First-principles data

Task: estimate the DFT (r2SCAN) result for Ti2Pd3AgIn2 [Pn-3m].
Answer: share of sunlight that a flat surface absorbs 48 %, plasmonic quality −ε1/ε2 at 633 nm 0.00, reflectance at 633 nm 43 %, transmittance of daylight through a film 10 nm thick 25 %, contrast of the reflectance between polarisations at 633 nm 0 points and ratio of the second-greatest to the greatest of the three principal plasma energies 1

Q: What does r²SCAN+rVV10 give for CrTlSe2 [P-3m1]?
A: The density is 7.39 g/cm³, the energy above competing phases is -11 meV/atom, the cohesive energy is 3.60 eV/atom and the states at Fermi level is 0.05 per eV per atom.

Task: estimate the HISS result for chalcopyrite AgInS2 [I-42d].
Answer: calculated band gap by HISS 1.94 eV and calculated excess of the least direct gap over the band gap by HISS 0.00 eV
When it is measured, the band gap is 1.9 eV (chalcopyrite).

Q: What does hybrid DFT (HSE06) give for Hg2SO4 [C2]?
A: The calculated least direct gap is 3.78 eV.

Q: What does r²SCAN+rVV10 give for RaPdH2 [P4/mbm]?
A: The net magnetic moment is 0.00 μB/atom.

Task: estimate the r²SCAN+U result for Mn3(BO3)2 [Pnnm].
Answer: density-of-states mass of the electrons 0.48 mₑ, electrons' least distance to the next band, among the states near their edge 0.88 eV, electron mass in the lightest direction 0.40 mₑ, electron mass in the heaviest direction 0.54 mₑ, electrons' distance to the next band at their edge 0.97 eV and density-of-states mass of the holes 12.08 mₑ

Task: estimate the DD-r²SCANH with spin-orbit coupling result for PdRb2Se2 [Immm].
Answer: calculated band gap 2.22 eV

Task: estimate the hybrid DFT (HSE06) result for Sb2Se2S [R-3m].
Answer: calculated band gap 0.31 eV
In experiments on Sb2Se2S (alloy, Pnma), the band gap is 1.25 eV (nanostructure, optical absorption).